K2 O4 Zn1 Zr1 in F-43m
functional: GGA-PBE
atomic volume: 22.4 A^3/atom

ordered AlP0.875As0.125 in R3m
functional: GGA-PBE
atomic volume: 21.2 A^3/atom

sphalerite-type cadmium selenide
functional: PET-OMAD-S (machine-learned potential)
atomic volume: 28.1 A^3/atom
measured: CdSe (P63mc): volume = 28.05 Å³/atom (diffraction)

stannite-type copper zinc silicon sulfide
functional: MACE-MPA-0 (machine-learned potential)
atomic volume: 18.5 A^3/atom
measured: Cu2ZnSiS4 (Pmn21): volume = 18.26 Å³/atom (296 K, diffraction)

Ge2 K2 O7 Si2 in P-3m1
functional: SevenNet-0 (machine-learned potential)
atomic volume: 15.6 A^3/atom

Al1 Ga2 N3 in I-4m2
functional: GGA-PBEsol
atomic volume: 11.1 A^3/atom

Sb3AlPAs3 in Pm
functional: GGA-PBEsol
atomic volume: 23.0 A^3/atom

ordered Na0.5Li0.5S in P3m1, P3m1 atomic arrangement with 75% mixed pairs
functional: MACE-MPA-0 (machine-learned potential)
atomic volume: 19.9 A^3/atom